Task: estimate the GGA-PBEsol result for Sr₂RuPbO₆ (strontium ruthenium lead oxide) in I4/m.
Answer: volume 13.8 Å^3/atom

Task: estimate the GGA-PBE result for In4NPSb2 in R3m (at 1 GPa).
Answer: near-Fermi-level density of states (DOS, window half-width ≈ 0.2 eV) 0.177 states/eV per atom

Task: estimate the PET-OMAD-S (machine-learned potential) result for Pd₆Ge₂Si in P-6 (applied [0001]–[11-20] shear of +1.5%).
Answer: strain energy Es 0.735 meV/atom and shear stress 1.092 GPa

Task: estimate the PET-OMAD-S (machine-learned potential) result for ZrMoS5 in Pm.
Answer: enthalpy of formation -0.64 eV/atom

Task: estimate the vdW-DF-cx result for Hg₂TeS in R-3m (remark: doubtful).
Answer: average Fermi velocity 6.856 10⁵ m/s

In experiments on BaZrO3 (cubic perovskite, Pm-3m) at ambient pressure, the smallest direct gap is 5.3 eV (Gamma-Gamma).
Task: estimate the HSE result for cubic barium zirconate (under 3 GPa).
Answer: computed smallest direct gap 4.992 eV

Task: estimate the rigid-ion Morse (force field) result for Mn2ZrTiO6 in R3 (+1.2% biaxial strain in the (0001) plane) (remark: not the ground state).
Answer: strain energy Es 2.906 meV/atom and mean biaxial stress (tension positive) 3.257 GPa

Q: What does WC give for the Fe-Ga-Al compound Fe₉Ga₂Al in I4/mmm?
A: The computed band-gap energy is 0.00 eV.

Task: estimate the GGA-PBEsol result for the Mo-Mn compound MoMn in Cmmm.
Answer: distance from manganese to the furthest atom in its first coordination sphere 3.070 Å

Task: estimate the PBE+U result for Cu2MgWO6 in R3.
Answer: largest on-site spin moment 0.649 μ_B

Task: estimate the PET-OMat-S (machine-learned potential) result for CoGe₃Ni₂Si₃ in I-4m2.
Answer: GH 35.47 GPa, Young's modulus (Voigt–Reuss–Hill average) 97.87 GPa, elastic modulus C11 181.8 GPa, elastic modulus C12 111.0 GPa, elastic modulus C13 113.4 GPa and elastic modulus C33 179.1 GPa

Experiment gives unstrained CrN (Fm-3m) a volume of 8.92 Å³/atom (diffraction).
Task: estimate the GGA-PBEsol result for rock-salt CrN in Fm-3m (-3% uniaxial strain along [111]) (remark: not the ground state).
Answer: volume 8.3 Å^3/atom

Q: What does LDA give for PZT 50/50 in R3m ((0001)-plane biaxial strain: +1.6%)?
A: The computed band-gap energy is 2.57 eV.

Task: estimate the LDA result for Mo₂Se₃Te in P3m1 (uniaxial ε_[11-20] = -1.5%, ε⊥ = 0).
Answer: strain energy Es 2.774 meV/atom and uniaxial stress (+ tensile, − compressive) -2.889 GPa

Experiment gives Mo (Im-3m) a volume of 15.57 Å³/atom (diffraction).
Task: estimate the GGA-PBE result for Mo in Fm-3m.
Answer: volume 16.0 Å^3/atom

Measurements on unstrained GeO2 (rutile, P42/mnm) find a band gap of 4.68 eV.
Q: What does HSE06@PBE give for GeO2 in C2221 (+2% biaxial strain in the (001) plane)?
A: The computed band-gap energy is 5.30 eV.

Task: estimate the RPBE result for the Fe-Co-Pd compound Fe₂CoPd in P4mm.
Answer: near-Fermi-level density of states (DOS, window half-width ≈ 0.4 eV) 0.770 states/eV per atom, spin polarization near EF -58.21 % and largest on-site spin moment 2.954 μ_B

Task: estimate the PET-MAD-S 1.6 (machine-learned potential) result for Ag₆CSe in P-6m2.
Answer: enthalpy of formation 0.65 eV/atom

Task: estimate the PET-OMat-S (machine-learned potential) result for LiCaN in Pnma (-1% biaxial strain in the (001) plane).
Answer: volume 14.2 Å^3/atom

Q: What does PBE+D3 give for Ga₃InAs₂Sb₂ in Cmm2 (biaxially strained by +2% in the (001) plane, cell otherwise fixed)?
A: The strain energy Es is 7.927 meV/atom and the mean biaxial stress (tension positive) is 2.131 GPa.

Task: estimate the GGA-PBEsol result for the Ru-Pt-Ag compound Ru₂PtAg in P3m1 ((0001)-plane biaxial strain: -3%) (remark: doubtful).
Answer: strain energy Es 49.78 meV/atom

Q: What does HSE give for Sr₂BiTaO₆ (strontium bismuth tantalum oxide) in Pmm2 (under 4 GPa)?
A: The computed smallest direct gap is 3.209 eV.

Task: estimate the PET-OMAD-S (machine-learned potential) result for a 2D form of ZrSnSe₂Te₂ (biaxial strain ε∥ = +1.2%).
Answer: strain energy Es 2.253 meV/atom and average in-plane stress (tensile positive) 0.668 N/m

Task: estimate the r²SCAN result for LiVSe₂ (lithium vanadium selenide) in R-3m.
Answer: computed band-gap energy 0.00 eV

Q: What does r²SCAN give for NaBeAs in P63/mmc?
A: The elastic modulus C33 is 57.93 GPa, the elastic modulus C44 is 20.23 GPa, the polycrystalline Poisson's ratio ν (Hill average) is 0.192, the polycrystalline longitudinal sound velocity is 5.580 km/s, the polycrystalline transverse sound velocity is 3.445 km/s and the θD from elastic constants is 425.7 K.

Q: What does LDA give for GeSi₂C₂Sn in Imm2 ((010)-plane biaxial strain: +1.5%)?
A: The volume is 14.9 Å^3/atom.

Task: estimate the GGA-PBEsol result for Sr₂ScTaO₆ (strontium scandium tantalum oxide) in R-3.
Answer: ρ_calc 6.345 g cm⁻³, mean NN distance 2.106 Å, lattice parameter along the a axis 5.706 Å, lattice parameter c 13.84 Å and average of the 6 shortest interatomic distances from the Sc site 2.086 Å

Task: estimate the MACE-MPA-0+D3(BJ) (machine-learned potential) result for ScBi3O6 in R3.
Answer: GH 25.14 GPa, Young's modulus (Voigt–Reuss–Hill average) 69.45 GPa, elastic modulus C11 163.2 GPa, elastic modulus C12 123.3 GPa, elastic modulus C13 65.64 GPa and elastic modulus C33 101.8 GPa

Q: What does GGA-PBEsol give for Sn₄S₂SeTe in C2/m ((100)-plane biaxial strain: +0.5%)?
A: The volume is 26.0 Å^3/atom.

Task: estimate the LDA result for KBiTi₂O₆ (potassium bismuth titanium oxide) in Fm-3m.
Answer: average electron effective mass 0.28 m_e

Task: estimate the GGA-PBEsol result for TiCo₆Ge₆ (titanium cobalt germanide) in P6/mmm.
Answer: lattice parameter along the a axis 4.962 Å, lattice parameter c 7.641 Å, ρ_calc 8.533 g cm⁻³, mean NN distance 2.420 Å, min. Ge–1NN distance 2.380 Å and distance from germanium to the furthest atom in its first coordination sphere 2.565 Å

Q: What does r²SCAN give for MgZn3O4 in P3m1?
A: The volume is 11.8 Å^3/atom.